## Ta3Cr2Be12C10 (P4/mmm)
r2SCAN results
calculated band gap Eg: 0.0 eV

## CaMgCu2As2 (P-3m1)
HSE06 results
calculated band gap Eg: 0.3 eV

## Cu4(SO4)Se (P4/n)
r²SCAN+rVV10 results
calculated band gap Eg: 2.2 eV

## CaScSi3O8(OH) (P-1)
r2SCAN results
calculated band gap Eg: 5.8 eV

## BiAuOF2 (P21/m), nonmagnetic calculation
r²SCAN+rVV10 results
calculated band gap Eg: 1.7 eV

## Ba5TbTe3 (P4/nmm)
r2SCAN results
remark: 4f levels left out
calculated band gap Eg: 0.0 eV

## Sr3Nb2O8 (C2/m), nonmagnetic calculation
r²SCANh results
calculated band gap Eg: 5.8 eV

## YTiGe (Pnma)
PBEsol results
calculated band gap Eg: 0.0 eV

## SiB2O5 (C2221)
HSE06 results
calculated band gap Eg: 7.9 eV

## AgGeTe2 (C2/m)
r²SCAN+rVV10 results
calculated band gap Eg: 0.0 eV

## VWFe6 (P-6m2)
r2SCAN results
calculated band gap Eg: 0.0 eV

## Ti2SeS2 (C2/m)
HSE06+D3 results
calculated band gap Eg: 0.0 eV

## Cu2Al2O5 (C2/c)
r2SCAN results
calculated band gap Eg: 0.9 eV

## AlGeSe (P-3m1)
r²SCAN+rVV10 results
calculated band gap Eg: 0.8 eV

## Ag(BF4)F (P4/n)
r²SCANh results
calculated band gap Eg: 2.3 eV

## Ac2PdSiO6 (P21/c)
r2SCAN results
calculated band gap Eg: 2.6 eV

## barium tantalum oxynitride (Pmc21)
HSE06 results
calculated band gap Eg: 2.4 eV
experimental value: BaTaO2N (alloy, Pm-3m): band gap = 1.87 eV (diffuse reflectance)

## Rb3AsTeSeS2 (P21/c)
HSE06 results
calculated band gap Eg: 2.5 eV

## CoMnGaCrN4 (Pc)
r2SCAN results
calculated band gap Eg: 0.0 eV

## CuSc3O5 (P-1)
r2SCAN results
calculated band gap Eg: 2.5 eV

## Cu7Sn (Pmmn), nonmagnetic calculation
r2SCAN results
calculated band gap Eg: 0.0 eV

## Ba2Sr3(BO3)3Cl (C2221)
DD-RSH-CAM with spin-orbit coupling results
calculated band gap Eg: 7.6 eV

## Zr2Zn (I4/mmm)
r2SCAN results
calculated band gap Eg: 0.0 eV

## Ba2TiSiO6 (P-3m1)
r2SCAN results
calculated band gap Eg: 2.9 eV

## Cu2FeGaRh2O7 (R3m)
r²SCAN+U+rVV10 results
calculated band gap Eg: 0.8 eV

## Cs3Au3Bi2 (R-3m)
r2SCAN results
calculated band gap Eg: 1.4 eV

## Ru2P2Se (P21)
r²SCAN+rVV10 results
calculated band gap Eg: 0.0 eV

## NaLi3Ga4Te8 (P-4)
HSE06 results
calculated band gap Eg: 2.5 eV

## ZrN2O5 (P-1)
r²SCAN+rVV10 results
calculated band gap Eg: 3.2 eV

## HfMn3Rh3Pd (R-3m)
r2SCAN results
calculated band gap Eg: 0.0 eV

## NiFe2SiO6 (P-1)
r²SCAN+U results
calculated band gap Eg: 2.4 eV

## Be(SCN)2 (P-4m2)
HSE06 results
calculated band gap Eg: 2.4 eV